DFT results

YBCO (YBa2Cu3O7), +1% biaxial strain in the (001) plane; DFT-r2SCAN; mean atomic volume 13.4 Å^3/atom [observed: unstrained YBa2Cu3O7 (Pmmm): volume = 13.33 Å³/atom (diffraction)]
hexagonal WO2 (space group P6_3/mmc); rev-vdW-DF2; mean atomic volume 11.6 Å^3/atom [observed: WO2 (P21/c): volume = 11.09 Å³/atom (diffraction)]
hexagonal ordered In0.5Ga0.5S0.5Se0.5 (space group P-6m2), +2% biaxial strain in the (0001) plane; PBE+D3(BJ); mean atomic volume 25.8 Å^3/atom
CoCu (space group P-6m2); DFT (LDA); mean atomic volume 10.7 Å^3/atom
Ti2MoNbRu4 (space group Pmmm), -2.4% biaxial strain in the (100) plane; PET-MAD-S 1.6 (machine-learned potential); mean atomic volume 14.6 Å^3/atom
orthorhombic TiSi (space group Cmmm), +4.5% biaxial strain in the (010) plane; PET-OMat-S (machine-learned potential); mean atomic volume 14.7 Å^3/atom
PdNiGe2 (space group Pmn21); DFT-PBEsol; mean atomic volume 14.5 Å^3/atom
rhombohedral TlSbPBr (space group R3m), +1.6% biaxial strain in the (0001) plane; DFT-PBEsol; mean atomic volume 27.7 Å^3/atom
orthorhombic Ga2In3BN6 (space group Amm2); PET-OMAD-S (machine-learned potential); mean atomic volume 10.9 Å^3/atom
RbAu2Br3 (space group Cmcm); PET-OMAD-S (machine-learned potential); mean atomic volume 30.5 Å^3/atom
tetragonal ordered PbZr0.5Ti0.5O3 (space group P4/mmm); DFT-PBEsol; mean atomic volume 13.2 Å^3/atom
α-quartz SiO2 (space group P3_221); WC; mean atomic volume 12.2 Å^3/atom [observed: volume = 12.57 Å³/atom (diffraction)]
tetragonal GaAgTe2 (space group P-42_1m); PET-OMat-S (machine-learned potential); mean atomic volume 26.8 Å^3/atom [observed: GaAgTe2 (I-42d): volume = 29.51 Å³/atom (diffraction)]
cubic perovskite PbSnO3; MACE-MPA-0 (machine-learned potential); mean atomic volume 14.0 Å^3/atom [observed: PbSnO3 (Fd-3m): volume = 15.39 Å³/atom (diffraction)]
GaN; AM05; mean atomic volume 11.3 Å^3/atom [observed: volume = 11.52 Å³/atom (diffraction)]
InGaPSb (space group Pmm2), +1.2% biaxial strain in the (100) plane; DFT-PBEsol; mean atomic volume 27.3 Å^3/atom
tetragonal Ba2SrTi3O9 (space group P4mm), -1.5% biaxial strain in the (100) plane; DFT-PBEsol; mean atomic volume 12.2 Å^3/atom
Ga2TeSe (space group P-6m2), -1.6% uniaxial strain along [11-20]; PBE+D3(BJ); mean atomic volume 27.0 Å^3/atom
hexagonal ScTlS2 (space group P6_3/mmc), +2.4% biaxial strain in the (10-10) plane; DFT-PBE; mean atomic volume 24.3 Å^3/atom
TiVO4 (space group Cmmm), -0.8% biaxial strain in the (100) plane; MACE-MPA-0 (machine-learned potential); mean atomic volume 10.5 Å^3/atom
tetragonal MnCo3PtNi3 (space group P-4m2); MACE-MPA-0 (machine-learned potential); mean atomic volume 11.8 Å^3/atom
MoWS4 (space group P-6m2); DFT (LDA); mean atomic volume 16.9 Å^3/atom
rhombohedral SrLi2Ga (space group R-3m); DFT-PBE; mean atomic volume 24.5 Å^3/atom
orthorhombic Cu2Al3 (space group Immm); EAM (force field); mean atomic volume 13.3 Å^3/atom
2H-WSSe (space group P6_3mc); GFN1-xTB (tight binding); mean atomic volume 17.8 Å^3/atom
C40 VSi2; DFT-PBEsol; mean atomic volume 12.5 Å^3/atom [observed: volume = 12.82 Å³/atom (diffraction)]
orthorhombic ordered Ge0.25Si0.75O2 (space group Fmm2); MACE-MPA-0 (machine-learned potential); mean atomic volume 18.8 Å^3/atom
InAlAsSb (space group Pmm2), -1.5% biaxial strain in the (100) plane; PET-OMAD-S (machine-learned potential); mean atomic volume 27.9 Å^3/atom
trigonal ordered Ge0.25Si0.75 (space group P3m1), -1.2% biaxial strain in the (0001) plane; DFT-PBEsol; mean atomic volume 20.2 Å^3/atom
Al4P3As (space group Amm2), +2.4% uniaxial strain along [010]; rSCAN; mean atomic volume 21.3 Å^3/atom
Hf2ZrSSe5 (space group P3m1); PET-OMat-S+D3(BJ) (machine-learned potential); mean atomic volume 23.9 Å^3/atom
monoclinic ordered CuIn0.5Ga0.5O2 (space group C2/m), at 7.5 GPa; DFT-PBEsol; mean atomic volume 11.7 Å^3/atom